rhombohedral ordered AlP0.5As0.5 (R3m, #160) | DFT (r2SCAN) | volume per atom 21.7 A^3/atom
rhombohedral hafnium tungsten silicide Hf4WSi5 (R-3m, #166), external pressure of 3 GPa | DFT (r2SCAN) | volume per atom 17.9 A^3/atom
tetragonal thallium chromium manganese chloride Tl2CrMnCl6 (P4/mmm, #123) | PET-OMat-S (machine-learned potential) | volume per atom 25.4 A^3/atom
rock-salt ZnO (Fm-3m), -1% uniaxial strain along [110] | SevenNet-l3i5+D3(BJ) (machine-learned potential) | volume per atom 9.9 A^3/atom; vs experiment: unstrained ZnO (P63mc): volume 11.90 Å³/atom (293 K, diffraction)
β-yttrium disilicate (C2/m, #12), (100) biaxial strain, ε = -0.75% | DFT-PBEsol | volume per atom 12.8 A^3/atom; vs experiment: unstrained Y2Si2O7 (C2/m): volume 12.91 Å³/atom (100 K, diffraction)
rhombohedral Al4C2Ge (R3m, #160) | DFT (LDA) | volume per atom 14.0 A^3/atom
monoclinic SnSi2O6 (C2, #5) | rigid-ion Morse (force field) | volume per atom 14.8 A^3/atom
cubic CsPbF3 (Pm-3m) | DFT (r2SCAN) | volume per atom 22.6 A^3/atom; vs experiment: volume 22.12 Å³/atom (diffraction)
cubic manganese gallium nitride (Mn3GaN) (Pm-3m, #221) | PET-OMat-S (machine-learned potential) | volume per atom 10.8 A^3/atom; vs experiment: volume 11.85 Å³/atom (diffraction)
monoclinic cadmium tin oxide CdSnO2 (Pm, #6) | PET-MAD-S 1.6+D3(BJ) (machine-learned potential) | volume per atom 16.6 A^3/atom
cubic cadmium oxide (CdO) (F-43m, #216), (001) biaxial strain, ε = -1.5% | DFT-PBEsol | volume per atom 16.2 A^3/atom; vs experiment: unstrained CdO (Fm-3m): volume 12.94 Å³/atom (diffraction)
tetragonal Ti-Ru-Ir-Al compound TiRuIrAl (P4mm, #99), external pressure of 9 GPa | DFT-PBEsol | volume per atom 13.4 A^3/atom
rhombohedral ordered Ge0.5Si0.5N (R3m, #160), (0001) biaxial strain, ε = +1% | DFT (LDA) | volume per atom 13.1 A^3/atom
tetragonal ordered SrZr0.5Ti0.5O3 (I4/m, #87) | DFT (r2SCAN) | volume per atom 12.9 A^3/atom
hexagonal Ag3Ca3P2As (P-6, #174), uniaxial [1-100] strain of -2% | PET-OMat-S (machine-learned potential) | volume per atom 20.6 A^3/atom
trigonal ordered Hg0.5Cd0.5Se0.5Te0.5 (P3m1, #156) | DFT-PBEsol | volume per atom 31.3 A^3/atom
zinc-blende iron mononitride, external pressure of 12 GPa | DFT (LDA) (remark: doubtful) | volume per atom 8.6 A^3/atom; vs experiment: FeN (F-43m) at ambient pressure: volume 9.99 Å³/atom (diffraction)
RhCo2Pt3 (P4/mmm), -0.5% uniaxial strain along [100] | DFT-PBE | volume per atom 13.9 A^3/atom
rhombohedral Ge2Bi2Te5 (R3m, #160), (0001) biaxial strain, ε = +1% | rev-vdW-DF2 | volume per atom 32.2 A^3/atom
orthorhombic zirconium tantalum carbide ZrTaC2 (Pmmm, #47) | DFT-PBEsol | volume per atom 12.2 A^3/atom
rock-salt TiC (Fm-3m) | DFT (LDA) | volume per atom 9.6 A^3/atom; vs experiment: volume 10.13 Å³/atom (diffraction)
trigonal ordered CuGaS0.5Se1.5 (P3m1, #156) | DFT (LDA) | volume per atom 19.6 A^3/atom
Ga7N2P5 (R3m), +1.5% biaxial strain in the (0001) plane | PET-OMat-S (machine-learned potential) | volume per atom 18.6 A^3/atom
rhombohedral Pb7S4Se3 (R-3m, #166), R-3m ordered phase, 14% dissimilar pairs | DFT-PBE | volume per atom 28.8 A^3/atom
Zr3Al3C5 (P63/mmc), +3% uniaxial strain along [0001] | SevenNet-l3i5 (machine-learned potential) | volume per atom 12.6 A^3/atom
SrTaNb2O6 (Amm2), -2% biaxial strain in the (100) plane | DFT (LDA) | volume per atom 12.0 A^3/atom
orthorhombic hafnium tungsten niobium oxide HfWNb2O8 (Pmmm, #47) | DFT-PBE | volume per atom 12.2 A^3/atom
tetragonal ordered Al0.75Ga0.25P (I422, #97), external pressure of 3 GPa | DFT-PBEsol | volume per atom 15.2 A^3/atom
Ru9Pt (P-6m2) | GFN1-xTB (tight binding) | volume per atom 14.6 A^3/atom
orthorhombic ordered Si0.5Ge0.5 (Pmma, #51), (100) biaxial strain, ε = -1.2% | Tersoff (force field) | volume per atom 20.9 A^3/atom
CuAlTe2 (P3m1), -2% biaxial strain in the (0001) plane | LAK | volume per atom 28.2 A^3/atom
B2 cobalt aluminide | DFT-PBEsol | volume per atom 11.2 A^3/atom